Compound & Space group & System & Method & Remark & Result & experiment \\
\hline
high-temperature tetragonal NbPO5 & - & - & PBE & - & hole effective mass (harmonic mean over directions) 2.132 mₑ & - \\
Cr2AgTe4 & No. 227 & - & PBE & - & calculated bandgap energy 0.00 eV & - \\
CsCl-type CuZr & - & -2% (111) biaxial strain & PBEsol & doubtful: the average over energy may be far from the value at the Fermi level itself, and can even change the other way & electronic DOS in a window of about ±0.2 eV centered on the Fermi energy 1.343 states/eV per atom & - \\
BaAl2B2O7 & No. 155 & -3% (0001) biaxial strain & revPBE+D3 & doubtful & hole effective mass (harmonic mean over directions) 6.223 mₑ & - \\
ordered Zr0.5Ti0.5Si & No. 31 & +1% (001) biaxial strain & rev-vdW-DF2 & - & electronic DOS in a window of about ±0.2 eV centered on the Fermi energy 0.289 states/eV per atom & - \\
AlTaO4 & No. 13 & - & MACE-MPA-0 (machine-learned potential) & - & average volume per atom 10.4 A^3/atom & AlTaO4 (C2/m): volume 11.73 Å³/atom (diffraction) \\
Cs2BrI & P4/mmm & -0.5% biaxial strain in the (001) plane & PBE & - & average volume per atom 46.0 A^3/atom & - \\
ordered GeHf0.5Ti0.5O3 & No. 225 & - & r2SCAN & - & calculated bandgap energy 2.05 eV & - \\